Calculated properties

Q: What does DFT (PBEsol) give for a cadmium atom occupying an indium lattice site (site 3 of 5) in triclinic indium aluminum phosphide In5Al2P7 [#1] (1 in 10)?
A: The substitution energy is 1.0 eV.

Task: estimate the r2SCAN-L result for orthorhombic Pt-Ag-Hg-Cu compound PtAg2Hg2Cu3 [#47] (remark: doubtful: it includes the strain energy of another functional's geometry).
Answer: formation energy 0.1 eV per atom

Task: estimate the vdW-DF result for a tungsten atom occupying a molybdenum lattice site (site 1 of 2) in alpha-nickel molybdate [#12] (12.5% W).
Answer: net spin moment of the cell 16 μB and largest spin moment on one atom 1.571 μB

Task: estimate the DFT (PBEsol) result for the (110) surface of TiNbMoAl [P4mm] (6.9 Å film).
Answer: surface energy 2.4 J/m²

Task: estimate the DFT (PBEsol) result for the (010) facet of monoclinic ordered Ga0.5Al0.5N [#8] (4.7 Å film).
Answer: surface energy 2.2 J/m²

Task: estimate the r2SCAN meta-GGA result for the (11-20) surface of Nb2CN [P-6m2] (6.0 Å film).
Answer: mean distance to the nearest neighbour 2.071 Å, distance between the film's outermost nuclei 4.509 Å and shortest distance between two atoms 1.985 Å

Q: What does r2SCAN meta-GGA give for tetragonal AgCrO8ScW [#119]?
A: The energy of mixing from ScAgCr2O8 and ScAgW2O8 in the I-4m2 structure is 40.45 meV/atom.

Q: What does r2SCAN+SOC give for the (010) facet of MoPt2-type Pt2W (9.9 Å film)?
A: The density of states within about 0.2 eV of the Fermi level is 0.775 states/eV per atom.

Q: What does DFT (PBEsol) give for a cadmium atom occupying a tungsten lattice site in D019 Ir3W (1 in 6)?
A: The substitution energy is 1.8 eV.

Task: estimate the r2SCAN meta-GGA result for the (311) facet of cubic tungsten (W) [#223] (4.4 Å film).
Answer: work function 4.3 eV
Measurements on W (Im-3m) find a work function of 4.46 eV ((311) face).

Q: What does DFT (PBEsol) give for pyrite-type GeN2?
A: The calculated widest gap near the Fermi level is 2.373 eV and the calculated gap between filled and empty levels is 2.373 eV.

Q: What does HSE06 hybrid DFT give for Ge substituting for Si in GdMnSi [P4/nmm] (1 in 8)?
A: The density of states within about 0.4 eV of the Fermi level is 0.458 states/eV per atom, the spin polarisation near the Fermi level is -21.24 %, the net spin moment of the cell is 91.18 μB and the largest spin moment on one atom is 7.331 μB.

Q: What does SevenNet-0 (machine-learned potential) give for the (010) facet of orthorhombic Ag2F5H2 [#71] (9.6 Å film)?
A: The surface energy is 0.1 J/m².

Task: estimate the r2SCAN+D3(BJ) result for neutral antisite palladium on the indium sublattice in tetragonal strontium palladium indium silicide SrPd2InSi [#129] (30-atom cell).
Answer: density of states within about 0.4 eV of the Fermi level 0.484 states/eV per atom

Task: estimate the MACE-MPA-0 (machine-learned potential) result for substitutional chromium in trigonal germanium (Ge) [#164] (1 in 36).
Answer: substitution energy 2.1 eV

Q: What does r2SCAN+rVV10 give for trigonal calcium tin telluride CaSn2Te3 [#164]?
A: The hole mass (harmonic mean over directions) is 0.117 m_e.

Task: estimate the PET-OMat-S (machine-learned potential) result for trigonal Co-Ni-Al compound Co2NiAl3 [#156] (remark: without LO-TO splitting).
Answer: highest zone-center phonon 363 cm⁻¹

Task: estimate the AM05 result for a silver atom occupying a nickel lattice site in tetragonal Cr-Pt-Ni compound CrPt2Ni [#119] (1 in 8).
Answer: density of states within about 0.4 eV of the Fermi level 1.199 states/eV per atom, net spin moment of the cell 0.003 μB and largest spin moment on one atom 2.393 μB

Q: What does r2SCAN meta-GGA give for In substituting for Cd in Mg2CdZn2O5 [C2] (1 in 4)?
A: The lattice constant a is 10.39 Å, the lattice constant b is 4.670 Å, the lattice constant c is 7.364 Å, the mean distance from the doped site to its 4 nearest neighbours is 2.097 Å and the change in volume per atom is 0.532 %.

Task: estimate the r2SCAN+D3(BJ)-ATM result for Na substituting for Ta (site 3 of 3) in TaSe2 [P-6m2] (1 in 12).
Answer: density of states within about 0.4 eV of the Fermi level 0.545 states/eV per atom

Task: estimate the optB86b-vdW result for a titanium atom occupying a hafnium lattice site (site 3 of 4) in tetragonal C2Hf7N5 [#139] (14.3% Ti).
Answer: density of states within about 0.4 eV of the Fermi level 0.270 states/eV per atom

Q: What does r2SCAN meta-GGA give for Ba2In2O5 [Pmm2]?
A: The lattice constant a is 4.120 Å, the lattice constant b is 8.627 Å and the lattice constant c is 4.252 Å.

Q: What does DFT (PBEsol) give for a neutral carbon-site vacancy (5-fold site) in hexagonal dysprosium aluminum carbide DyAl3C3 [#194] (42-atom cell)?
A: The density of states within about 0.4 eV of the Fermi level is 0.687 states/eV per atom, the spin polarisation near the Fermi level is -88.67 %, the net spin moment of the cell is 28.79 μB and the largest spin moment on one atom is 4.751 μB.

Task: estimate the HSE06 hybrid DFT result for a (010) slab of Y-Pd-Zn compound YPd6Zn5 (about 12 Å thick ({110} on the underlying tetragonal axes)).
Answer: work function 4.2 eV